DFT results

According to PET-MAD-S 1.6 (machine-learned potential), Li$_{4}$NbSnF$_{12}$ (space group C2/m) has a V/N of 10.6 Å³/atom. According to DFT-PBEsol, DyCuSn (space group P63mc) has a V/N of 21.0 Å³/atom. At the PET-OMat-S (machine-learned potential) level, Mg$_{4}$LaCePtCu (space group Amm2) shows a V/N of 23.0 Å³/atom. At the DFT (r2SCAN) level, SrGeF (space group C2/m) shows a V/N of 20.9 Å³/atom. At the DFT (LDA) level, SnGe$_{2}$C$_{3}$Si$_{2}$ (space group P1) shows a V/N of 14.1 Å³/atom. According to DFT (r2SCAN), CsLiCdTe2 (space group I-4m2) has a V/N of 34.5 Å³/atom. According to EAM (force field), AgAl$_{3}$ (space group Pmmn) has a V/N of 16.7 Å³/atom. According to vdW-DF-cx, YNi2SiP (space group I4mm) has a V/N of 14.3 Å³/atom. At the DFT (r2SCAN) level, Ba$_{3}$CaTe$_{2}$Se$_{2}$ (space group Cmmm) shows a V/N of 38.0 Å³/atom. At the PET-OMat-S (machine-learned potential) level, Ag2MoO4 (space group Fd-3m) shows a V/N of 14.9 Å³/atom. Experimentally, it has a volume of 14.45 Å³/atom (298 K, diffraction). At the DFT-PBEsol level, Ta3Nb3B8 (space group P-1) shows a V/N of 10.2 Å³/atom. According to DFT (r2SCAN), Sc$_{5}$ZrN$_{6}$ (space group C2/m) has a V/N of 11.5 Å³/atom.